Computed values

Compound; Symmetry; Case; lab value; Functional; Remark; Result
C34H22S4; C2/m; at 1.5 GPa; C34H22S4 (C2/m) at ambient pressure: volume 11.16 Å³/atom (150 K, diffraction); CHGNet 0.3.0+D3(BJ) (machine-learned potential); doubtful: it relaxed to a cell whose proportions differ from the given one's by over 8%; volume per atom 9.3 A^3/atom
CeAu2Si2; I4/mmm; -; ordered moment 1.29 μB (for Ce, neutron diffraction); LDA; -; "average DOS within approximately ±0.2 eV of the Fermi level 1.888 states/eV per atom; spin polarisation near the Fermi level 72.00 %; maximum local spin moment 0.518 Bohr magnetons"
Mo2NbW5; Cmmm; on the lattice of Ta2NbW5; -; optB88-vdW; -; average DOS within approximately ±0.4 eV of the Fermi level 0.502 states/eV per atom
AgAl2AsSe2; I-4m2; -; -; PBEsol; -; B0 65 GPa